DFT results

Formula	Space group	observed	Method	Result
Tl2SiS3	P-1, no. 2	-	r2SCAN meta-GGA	average volume per atom 27.2 Å³ per atom
BaCaZr2O6	R3, no. 146	-	r2SCAN meta-GGA	E_form -3.55 eV atom⁻¹
NaSiH3	Pnma, no. 62	-	r2SCAN meta-GGA	calculated band gap E_g 2.21 eV
Sc(OH)2Br	C2/c, no. 15	-	r2SCAN+rVV10	calculated minimum direct energy gap 4.66 eV
LiMnPdAs	Cmme, no. 67	-	r2SCAN meta-GGA	maximum local magnetic moment 3.88 μB; μ_0M 0.00 T; abs((N_↑ − N_↓)/(N_↑ + N_↓)) at E_F 0.0 %; energy of the lowest non-ferromagnetic order relative to the ferromagnetic state -237 meV per magnetic atom
LuPt2B	P6_222, no. 180	-	r2SCAN meta-GGA	average volume per atom 15.8 Å³ per atom
KAgFe2Te4	P2, no. 3	-	r2SCAN meta-GGA	E_form -0.33 eV atom⁻¹
Mg3ZrAu4	Im-3m, no. 229	-	r2SCAN meta-GGA	E_form -0.55 eV atom⁻¹
KLi2EuTe4	I4mm, no. 107	-	r2SCAN+rVV10	volumetric mass density 5.15 g/cm³; E_hull (compound itself excluded from the hull) 2 meV per atom; atomisation energy per atom 3.28 eV atom⁻¹; N(E_F) 0.54 per eV per atom
RbCON4H	P-1, no. 2	-	r2SCAN meta-GGA	E_form -0.41 eV atom⁻¹
double perovskite Ba2ZnReO6	-	net moment = 0.024 μB/atom (roughly, the net moment of a canted ferromagnet, at 2 K, by SQUID magnetometry, on a polycrystal)	r2SCAN meta-GGA	net magnetization 0.10 μ_B/atom
KRh2P2	I4/mmm, no. 139	-	GGA-PBE	net magnetization 0.00 μ_B/atom